Simulation summary

At the r2SCAN meta-GGA level, chalcopyrite CuGaS2 in I-42d shows a ΔE<sub>f</sub> of -0.71 eV per atom.

At the r2SCAN meta-GGA level, Zr<sub>3</sub>CoGa<sub>3</sub> intermetallic in C2/m, #12 shows a ΔE<sub>f</sub> of -0.60 eV per atom.

According to r2SCAN+rVV10, barium gallium nitride (BaGaN) in Cmcm, #63 has a crystal density of 5.48 g/cm³, an energy relative to competing phases of 55 meV atom⁻¹, a cohesive energy of 4.04 eV per atom and a total DOS at the Fermi energy of 0.23 per eV per atom.

At the BEEF-vdW, on RPBE's structures level, the (001) surface of CaCu<sub>2</sub>In intermetallic in Pmma, #51 shows an adsorption energy ΔE<sub>ads</sub> of COOH calculated with the BEEF-vdW functional of -1.15 eV, a BEEF-vdW adsorption energy difference (COOH minus HCOO) of 1.61 eV and an adsorption energy ΔE<sub>ads</sub> of HCOO calculated with the BEEF-vdW functional of -2.76 eV.

According to r2SCANh, wurtz-stannite Ag<sub>2</sub>CdSiS<sub>4</sub> has a calculated E<sub>g</sub>^dir of 2.18 eV, a calculated band gap with SOC of 2.17 eV, a crystal density of 4.52 g/cm³ and an energy relative to competing phases of -14 meV atom⁻¹. When Ag2CdSiS4 (Pmn21) is measured, the band gap is 2.56 eV (powder, diffuse reflectance).

At the r2SCAN+rVV10 level, lead(II) formate in P2<sub>1</sub>2<sub>1</sub>2<sub>1</sub>, #19 shows a modulus of rigidity of 14 GPa and a tensile modulus of 38 GPa.

According to r2SCAN meta-GGA, the (100) sodium metasilicate surface in Cmc2<sub>1</sub>, #36 has an E<sub>vac</sub> − E<sub>VBM</sub> of 4.75 eV.

At the HSE06 hybrid DFT level, gallium aluminum oxide (GaAl<sub>7</sub>O<sub>12</sub>) in R-3, #148 shows a calculated band gap with SOC of 7.46 eV, a crystal density of 4.35 g/cm³ and an energy relative to competing phases of 9 meV atom⁻¹.

According to HSEsol, copper mercury indium telluride (Cu<sub>7</sub>HgIn<sub>8</sub>Te<sub>16</sub>) in I-4, #82 has a ΔE<sub>f</sub> of -0.36 eV per atom.

According to r2SCAN meta-GGA, Fe<sub>8</sub>Al<sub>3</sub> intermetallic in R-3m, #166 has a largest local moment of 2.65 μB, a net magnetization of 1.70 T, a modulus of the electron spin polarization P(E<sub>F</sub>) of 52 % and a min(E<sub>non</sub>-FM) − E<sub>FM</sub> of 39 meV per magnetic atom.

According to r2SCAN meta-GGA, CuSi<sub>2</sub>P<sub>3</sub> in Cc, #9 has a crystal density of 3.30 g/cm³, an energy relative to competing phases of -100 meV atom⁻¹ and a cohesive energy of 4.17 eV per atom.

According to r2SCAN meta-GGA, titanium monosilicide in Fm-3m, #225 has a crystal density of 3.83 g/cm³, a cohesive energy of 5.13 eV per atom and a total DOS at the Fermi energy of 0.212 per eV per atom. Measurements on TiSi (Pnma) find a density of 4.32 g/cm³ (X-ray).

At the r2SCAN meta-GGA level, Mg<sub>3</sub>Ir intermetallic in P6<sub>3</sub>/mmc, #194 shows a ΔE<sub>f</sub> of -0.33 eV per atom.

According to r2SCAN+rVV10, hafnium triselenide in P2<sub>1</sub>/m, #11 has an exfoliation energy per unit area of 21.0 meV/Å².

According to r2SCAN meta-GGA, Ti3InC in Cmcm (no spin) has a crystal density of 5.81 g/cm³, a cohesive energy of 5.41 eV per atom and a total DOS at the Fermi energy of 0.725 per eV per atom.

At the HSE06 hybrid DFT level, lanthanum bismuth oxide (La<sub>3</sub>BiO<sub>7</sub>) in Cmcm, #63 shows a net spin moment of 0.00 Bohr magnetons per atom.